Mg2HgZnTe4 [I-4] by r2SCAN+rVV10 => volume 32 Å³ per atom
LiCu [P-6m2] by DFT-r2SCAN => volume 12 Å³ per atom
Cd<sub>2</sub>GeSiP<sub>4</sub> [I-4] by DFT-r2SCAN => volume 22 Å³ per atom
BeH<sub>2</sub> [P4<sub>1</sub>2<sub>1</sub>2] by DFT-HSE06 => volume 8 Å³ per atom; vs measured: BeH2 (Ibam): volume 8.09 Å³/atom (diffraction)
PbBi<sub>2</sub>Se<sub>4</sub> [R-3m], nonmagnetic calculation by r2SCAN+rVV10 => volume 29 Å³ per atom
Hf<sub>4</sub>N<sub>5</sub> [I4/m] by DFT-r2SCAN => volume 13 Å³ per atom
AgScTe2 [P63mc] by DFT-HSE06 => volume 29 Å³ per atom
CsNiO2 [P1] by r2SCAN+U => volume 21 Å³ per atom